Q: What does GGA-PBE give for orthorhombic Be₃HgCdSe₅ (space group Imm2)?
A: The length of lattice vector a is 3.873 Å, the unit cell dimension b is 3.874 Å, the unit-cell parameter c is 29.09 Å, the calculated density is 5.592 g/cc, the nearest-neighbor distance averaged over all atoms is 2.355 Å and the shortest Hg–neighbor distance in the first coordination shell is 2.669 Å.

Q: What does GGA-PBE give for orthorhombic ordered Ge₀.₅Si₂Sn₀.₅C₂ (space group Imm2) (-2% (001) biaxial strain)?
A: The length of lattice vector a is 3.060 Å, the unit cell dimension b is 17.68 Å, the unit-cell parameter c is 4.716 Å, the calculated density is 4.580 g/cc, the nearest-neighbor distance averaged over all atoms is 1.973 Å and the shortest C–neighbor distance in the first coordination shell is 1.868 Å.

Experiment gives InSe (rhombohedral, R3m) a density of 5.59 g/cm³.
Q: What does GGA-PBEsol give for orthorhombic indium monoselenide (space group Pnnm) (input structure in space group 58, Pnnm)?
A: The length of lattice vector a is 4.421 Å, the unit cell dimension b is 11.09 Å, the unit-cell parameter c is 4.131 Å, the calculated density is 6.354 g/cc, the nearest-neighbor distance averaged over all atoms is 2.646 Å and the shortest distance between indium and a neighbouring atom is 2.646 Å.

Task: estimate the GGA-PBEsol result for trigonal ordered Mg₀.₅Zn₀.₅O (space group P3m1) (P3m1 atomic arrangement with 50% mixed pairs).
Answer: length of lattice vector a 3.265 Å, unit-cell parameter c 15.37 Å, calculated density 4.273 g/cc and nearest-neighbor distance averaged over all atoms 1.971 Å

Task: estimate the PBE+U result for cubic CuCo₁₂Gd (space group Fm3̄c).
Answer: length of lattice vector a 11.20 Å

As measured, unstrained LaCuO2 (delafossite, R-3m) has a = 3.833, c = 17.092 Å.
Q: What does GGA-PBE give for delafossite LaCuO2 (space group R-3m) (+0.75% biaxial strain in the (0001) plane)?
A: The length of lattice vector a is 3.895 Å, the unit-cell parameter c is 16.94 Å, the calculated density is 5.248 g/cc, the nearest-neighbor distance averaged over all atoms is 1.977 Å, the shortest O–neighbor distance in the first coordination shell is 1.814 Å and the maximum first-shell bond length around oxygen is 1.814 Å.

Task: estimate the GGA-PBE result for orthorhombic ordered Ba₀.₅Sr₀.₅RuO₃ (space group Imm2) (+1% (001) biaxial strain).
Answer: length of lattice vector a 5.719 Å, unit cell dimension b 8.077 Å, unit-cell parameter c 5.657 Å, calculated density 6.648 g/cc, nearest-neighbor distance averaged over all atoms 2.138 Å and shortest Ba–neighbor distance in the first coordination shell 2.652 Å

Q: What does PBE+D3(BJ) give for monoclinic Mo₂WNbS₈ (space group Cm) (-2.4% axial strain in the [010] direction)?
A: The length of lattice vector a is 11.94 Å, the unit cell dimension b is 3.122 Å, the unit-cell parameter c is 11.15 Å, the calculated density is 5.871 g/cc, the nearest-neighbor distance averaged over all atoms is 2.401 Å and the shortest W–neighbor distance in the first coordination shell is 2.394 Å.

Q: What does GGA-PBEsol give for monoclinic ZrSi₅C₃Ge₃ (space group Pm) (at 8 GPa)?
A: The length of lattice vector a is 7.395 Å, the unit cell dimension b is 2.952 Å, the unit-cell parameter c is 8.163 Å, the calculated density is 4.675 g/cc, the nearest-neighbor distance averaged over all atoms is 2.020 Å and the shortest Ge–neighbor distance in the first coordination shell is 2.342 Å.

Task: estimate the DFT-LDA result for tetragonal ordered Rb₀.₅Na₀.₅PbCl₃ (space group P4/mmm) (at 1.5 GPa).
Answer: length of lattice vector a 5.401 Å, unit-cell parameter c 10.84 Å, calculated density 3.864 g/cc, nearest-neighbor distance averaged over all atoms 2.919 Å, shortest Cl–neighbor distance in the first coordination shell 2.694 Å and maximum first-shell bond length around chlorine 2.725 Å

Q: What does GGA-PBEsol give for monoclinic ordered Cd₀.₅Hg₀.₅Te (space group Cm)?
A: The length of lattice vector a is 23.84 Å, the unit cell dimension b is 4.608 Å, the unit-cell parameter c is 7.954 Å, the calculated density is 6.867 g/cc, the nearest-neighbor distance averaged over all atoms is 2.812 Å and the interaxial angle β in the conventional cell is 109.3 °.

Task: estimate the GGA-PBEsol result for cubic ordered K₀.₇₅Rb₀.₂₅NaTe (space group P4̄3m).
Answer: length of lattice vector a 7.760 Å, calculated density 2.861 g/cc and nearest-neighbor distance averaged over all atoms 3.341 Å

When AlN (F-43m) is measured, a = 4.37 Å (zincblende). When AlN (P63mc) is measured, the density is 3.23 g/cm³ (298 K).
Task: estimate the GGA-PBE result for 3C-aluminum nitride.
Answer: length of lattice vector a 4.401 Å, calculated density 3.194 g/cc, nearest-neighbor distance averaged over all atoms 1.906 Å and shortest distance between aluminum and a neighbouring atom 1.906 Å

In the lab, unstrained GaSe (4-layer polytype, P63mc) shows a = 3.755, c = 31.99 Å (crystal structure determination). In the lab, unstrained GaSe (hexagonal) shows a density of 5.03 g/cm³ (300 K).
Q: What does r2SCAN+D3(BJ) give for δ-gallium selenide (+1% axial strain in the [112̄0] direction)?
A: The length of lattice vector a is 3.757 Å, the calculated density is 5.014 g/cc, the nearest-neighbor distance averaged over all atoms is 2.443 Å, the shortest Se–neighbor distance in the first coordination shell is 2.455 Å, the maximum first-shell bond length around selenium is 2.464 Å and the average transverse strain is -0.187 %.

Task: estimate the DFT-LDA result for trigonal ordered Si₀.₅Ge₀.₅ (space group P3m1).
Answer: length of lattice vector a 3.898 Å, unit-cell parameter c 9.544 Å, calculated density 3.995 g/cc and nearest-neighbor distance averaged over all atoms 2.372 Å

In the lab, CaCH2O3Cl (C2/m) shows b = 7.38 Å (single crystal, 297 K, single-crystal X-ray diffraction, on the paper's own axes).
Task: estimate the r²SCAN result for novgorodovaite (CaCH₂O₃Cl) (-2% (001) biaxial strain).
Answer: length of lattice vector a 9.611 Å, unit cell dimension b 7.181 Å, unit-cell parameter c 6.877 Å, calculated density 2.487 g/cc, nearest-neighbor distance averaged over all atoms 1.402 Å and shortest C–neighbor distance in the first coordination shell 1.258 Å